crystal, symmetry, case, method, remark, calculated direct band gap [eV], lab value
trigonal ordered GaSe₀.₅S₀.₅, P3m1, "two-dimensional (2D) nanosheet, number of layers: 1", HSE06@PBE, -, 3.233, -
(112̄0)-oriented trigonal In₃GaN₃As surface, P3m1, 8.9 Å thick, HSE06, doubtful: the gap is so narrow that the bands may be crossed or inverted, 0.545, -
ferruccite (sodium tetrafluoroborate), Cmcm, "(001) slab, 10.4 Å thick", PBEsol, -, 8.163, -
(112̄0)-oriented trigonal ordered ZnS₀.₅Se₀.₅ surface, P3m1, 5.9 Å thick, HSE06, -, 3.530, -
MgGeO3, C2/m, "(001) surface, 5.7 Å film", r²SCAN, -, 2.256, "bulk MgGeO3 (Pbca): optical gap = 5.68 eV (polycrystal, 295 K, diffuse reflectance)"
monoclinic ordered W₀.₅Mo₀.₅S₂, Cm, "two-dimensional (2D) nanosheet, 2 monolayers", LDA, -, 1.698, "bulk W0.5Mo0.5S2 (alloy, P63/mmc): smallest direct gap = 1.85 eV (photoluminescence)"
orthorhombic PbO (lead(II) oxide), Pmn2₁, "two-dimensional (2D) nanosheet, 4 monolayers", HSE06@PBE, -, 2.812, "bulk PbO (P4/nmm): smallest direct gap = 2.84 eV (300 K, optical absorption)"
(112̄0)-oriented trigonal Sn₃CGe₂ surface, P3m1, 4.1 Å thick, r²SCAN, -, 0.829, -
ScYN₂, -, "slab model of the (112̄0) surface, roughly 8 angstroms thick", PBE, -, 1.377, -
Li3As, Fm-3m, "(110) surface, 10.8 Å film", HSE03, -, 1.438, -
Zr2IrAuSn2, R3m, "(11-20) surface, 4.5 Å film", LDA, doubtful: the gap is so narrow that the bands may be crossed or inverted, 0.189, -
monoclinic CaCdI₄, P2/m, "two-dimensional (2D) nanosheet, 4 monolayers", PBE+D3(BJ), -, 2.506, -
orthorhombic SnSO₄ (stannous sulfate), Pnma, "two-dimensional (2D) nanosheet, number of layers: 1", HSE06@PBE, -, 5.611, -
rhombohedral InGaZnO₄ (IGZO), R3m, "(112̄0) slab, 6.6 Å thick", HSE06, -, 3.403, "bulk InGaZnO4 (R-3m): band gap = 3.27 eV (powder, optical gap)"
rhombohedral ordered In₀.₅Ga₀.₅S₀.₅Se₀.₅, R3m, "two-dimensional (2D) nanosheet, 4 monolayers", PBE+D3(BJ), -, 0.866, -
trigonal ordered Sn₀.₂₅Si₀.₇₅C, P3m1, -, HSE06, -, 3.552, -
(100)-oriented orthorhombic In₅N₄As surface, Imm2, 3.7 Å thick, AM05, -, 1.649, -
cubic Si (silicon), Ia3̄, "(001) slab, hydrogen-terminated film, 10.0 Å thick", optB86b-vdW, -, 0.427, "bulk Si (BC8, Ia-3): band gap = 0.03 eV (direct)"
rhombohedral In₂S₃ (indium sulfide), R3̄c, "(101̄1) slab, 5.5 Å thick", HSE06@PBE, -, 2.384, "bulk In2S3 (β, I41/amd): smallest direct gap = 2.03 eV (300 K, optical)"
tetradymite-type Sb2SeTe2, R-3m, "sheet, 1 layer", LDA (VWN), -, 0.916, "bulk Sb2SeTe2 (R-3m): band gap = 0.34 eV (296 K, optical transmission)"
rhombohedral Bi₂Te₃ (bismuth telluride), R3̄m, "two-dimensional (2D) nanosheet, 3 monolayers", r2SCAN+D3(BJ), -, 0.647, bulk Bi2Te3 (R-3m): smallest direct gap = 0.18 eV
monoclinic ordered W₀.₅Mo₀.₅S₁.₅Se₀.₅, Pm, "two-dimensional (2D) nanosheet, 2 monolayers", vdW-DF-cx, -, 1.572, -
(110)-oriented tetragonal ordered PbS₀.₅Se₀.₅ surface, P4mm, 15.3 Å thick, PBEsol, -, 0.569, "bulk PbS0.5Se0.5 (alloy, Fm-3m): band gap = 0.33 eV (300 K)"
rhombohedral Al₂CO (aluminum monoxycarbide), R3m, -, HSEsol, -, 0.237, -